First-principles data

r²SCAN gives HgAgNaSiSeTe3 (P1, No. 1) a mean electron mass of 0.15 electron masses. PET-OMat-S (machine-learned potential) predicts that MoWTaZr (Pm, No. 6) has an energy of formation of 0.06 eV per atom. LDA predicts that Cd3MgSeTe2S (Pm, No. 6) has an energy of formation of -0.60 eV per atom. optB88-vdW gives Zn2Ni2NbTi (P-3m1, No. 164) a density of states within about 0.2 eV of the Fermi level of 0.462 states/eV per atom. BEEF-vdW gives Al5N2P3 (R3m, No. 160) (remark: without LO-TO splitting) a top optical phonon of 703 cm⁻¹. GGA-PBEsol gives Cd2SeS (P3m1, No. 156) (superlattice period 2 + 2) a mean lattice thermal conductivity at 300 K of 6.753 W/(m K), a lattice thermal conductivity across the c axis at 300 K of 7.088 W/(m K), a lattice thermal conductivity along the c axis at 300 K of 6.084 W/(m K) and a mean lattice thermal conductivity at 300 K with a single isotope of each element of 6.947 W/(m K). r²SCAN gives Al2Ga3P4Sb (R3m, No. 160) a lowest optical phonon at the zone centre (negative if imaginary) of 44.54 cm⁻¹. SevenNet-0+D3(BJ) (machine-learned potential) gives CdAsO2Cl (P21/m, No. 11) a volume of 17.1 Å³ per atom. In the lab, Cu2SnTe3 (Imm2) shows a = 4.274, b = 12.833 Å (powder XRD, on the paper's own axes). In the lab, unstrained Cu2SnTe3 (cubic, F-43m) shows a density of 6.29 g/cm³ (calculated from X-ray cell). r²SCAN gives Cu2SnTe3 (Imm2) (+1% biaxial strain in the (010) plane) a lattice constant a of 4.406 Å, a lattice constant b of 12.89 Å, a lattice constant c of 6.142 Å, a density of 5.982 g/cm³, a mean distance to the nearest neighbour of 2.620 Å and a shortest distance from Cu to its first shell of neighbours of 2.584 Å. GGA-PBEsol predicts that TaBiBa2O6 (C2/m, No. 12) (+2% [001] uniaxial strain, lateral dimensions fixed) has an energy relative to the unstrained cell of 4.462 meV/atom and a uniaxial stress, positive in tension of 4.518 GPa. r²SCAN predicts that PNO (I212121) (+2% biaxial strain in the (010) plane) has an energy relative to the unstrained cell of 5.246 meV/atom and a mean in-plane stress, positive in tension of 3.910 GPa. r²SCAN predicts that GaGe2Sb (I-42d, No. 122) (under an applied pressure of 1.5 GPa) (remark: without LO-TO splitting) has a top optical phonon of 285 cm⁻¹. GGA-PBEsol gives AlAg2LiF6 (Fm-3m, No. 225) a mean electron mass of 0.45 electron masses. GGA-PBEsol gives V2CdCaO7 (C2, No. 5) a shear modulus (Hill average) of 28.18 GPa, a Young's modulus (Hill average) of 76.08 GPa, a highest zone-centre vibration of the computed cell of 916.7 cm⁻¹, an energy of mixing from Cd2V2O7 and Ca2V2O7 in the C2/m structure of 2.168 meV/atom, a Poisson's ratio (Hill average) of 0.350 and a longitudinal speed of sound in a polycrystal of 5.622 km/s. Experimentally, NiP2 (C2/c) has a formation enthalpy of -129 kJ/mol, or -0.4457 eV/atom (powder, thermochemical tables). GGA-PBEsol gives NiP2 (Pnnm, No. 58) an energy of formation of -0.48 eV per atom. HSE gives GaCoMn2 (F-43m, No. 216) ((001) biaxial strain, ε = +3.6%) a volume of 14.6 Å³ per atom. vdW-DF-C09 gives PtSBr2 (P21/m, No. 11) a calculated smallest direct gap of 1.080 eV. GGA-PBEsol predicts that AlScCu2Se4 (I-42m, No. 121) has a lowest optical phonon at the zone centre (negative if imaginary) of 45.84 cm⁻¹. GGA-PBEsol gives Pd8Mn (I4/mmm, No. 139) a lowest optical phonon at the zone centre (negative if imaginary) of 122.0 cm⁻¹. HSE gives ZnBaGe (P63/mmc, No. 194) ((0001) biaxial strain, ε = +0.8%) a lowest optical phonon at the zone centre (negative if imaginary) of 64.95 cm⁻¹. LDA predicts that BiLaNa2S4 (P2/m, No. 10) (remark: doubtful: it includes the strain energy of another functional's geometry) has an energy of formation of -1.38 eV per atom. PET-MAD-S 1.6 (machine-learned potential) gives Sc3As2S (Immm, No. 71) (remark: without LO-TO splitting) a top optical phonon of 264 cm⁻¹. In experiments on TiGa3 (I4/mmm), the volume is 15.75 Å³/atom (diffraction). LDA predicts that D022-TiGa3 (I4/mmm) has a volume of 14.7 Å³ per atom. LDA gives NbAlBa2O6 (Fm-3m, No. 225) (remark: doubtful) a mean electron mass of 0.89 electron masses. r²SCAN gives SnRuNb6 (Pm-3, No. 200) an energy of formation of -0.21 eV per atom. optPBE-vdW gives Pb2ClF5 (I4mm, No. 107) a volume of 25.3 Å³ per atom. rev-vdW-DF2 predicts that CdNa2SiSe4 (I-4, No. 82) has a volume of 28.1 Å³ per atom. r²SCAN gives SrS3 (P-421m, No. 113) a static permittivity of 13.2. r²SCAN predicts that Al2InNP2 (I-4m2, No. 119) (remark: without LO-TO splitting) has a top optical phonon of 496 cm⁻¹. HSE gives InCu5 (C2/m, No. 12) ((001) biaxial strain, ε = -1.5%) a calculated band gap of 0.00 eV. r²SCAN predicts that ZnSrOS (P63mc, No. 186) (remark: doubtful: two programs disagree under PBEsol) has a mean distance from the Sr site to its 3 nearest neighbours of 2.395 Å. r²SCAN gives LiSrAs (P-6m2) (on the lattice of LiSrP) a calculated smallest direct gap of 1.390 eV.